Calculations on LiCaH3 (lithium calcium hydride) in Pm-3m (gap: G0W0) with the Bethe-Salpeter equation (on r2SCAN's bands) yield a BSE binding energy of the lowest singlet exciton of 0.181 eV and an energy spacing from the lowest singlet (S1) to the first bright excitonic state of 0.000 meV.

Calculations on RbGaH4 (rubidium gallium hydride) in I4_1/amd with r2SCAN yield a calculated band gap Eg of 4.86 eV.

Calculations on VTe4I in P-1 with r2SCAN+D4, averaged at 300 K yield a mean hole effective mass mh* of 0.83 m0.

With derived from perturbation theory for the dielectric response (r2SCAN), we obtain for Pb3Bi2Se6 in R-3m a largest principal refractive index of 4.28 and a mean Born effective charge Z* of lead of 4.49 e.

With optB86b-vdW, we obtain for beta-gallium oxyhydroxide a cell volume per atom of 8.1 Å³/atom. Measurements on GaO(OH) (Pnma) find a volume of 8.21 Å³/atom (303 K, diffraction).

Calculations on LaGaSiO in P4/nmm with PBEsol yield a density of 5.63 g/cm^3 and an electronic density of states at the Fermi level N(EF) of 0.13 per eV per atom.

Calculations on NaCdO(OH) in Cmcm with r2SCAN+rVV10, averaged at 300 K yield a mean hole effective mass mh* of 0.76 m0.

With HSE06+D3, we obtain for Ni2In-type barium hydride a calculated band gap Eg of 1.63 eV.